formula, space group, case, functional, calculated band gap [eV], measured
B1 F1 Te1, No. 156, -, HSE06+D3(BJ), 2.67, -
Mg2AgGaSe4, I-42m, +2.25% shear strain between [100] and [001], hybrid DFT (HSE06), 2.46, -
HgZn3SSe3, Cm, -, DD-RSH-CAM, 1.92, -
Ag1 Al1 Zr1, No. 187, -0.75% [0001] uniaxial strain, hybrid DFT (HSE06), 0.00, -
Au3 Si1, No. 140, -, hybrid DFT (HSE06), 0.00, -
Bi3 Ga7 P2 Sb2, No. 160, -, HISS, 0.00, -
C1 Si5, No. 156, biaxially strained by -1.6% in the (0001) plane, DFT (PBEsol), 0.00, -
Pt3Al, I4/mcm, -, HISS, 0.00, -
Co1 Ge1 Ir1 Si1, No. 31, keeping the IrPdGeSi lattice, hybrid DFT (HSE06), 0.00, -
Ge1 P1 Ru2 Y1, No. 107, -, WC, 0.00, -
YInO3, Pnma, -, DD-r²SCANH, 5.33, "YInO3 (P63cm): band gap = 3.8 eV (powder, diffuse reflectance edge)"
C1 La1 Mo2 Sn2, No. 123, -, hybrid DFT (HSE06), 0.00, -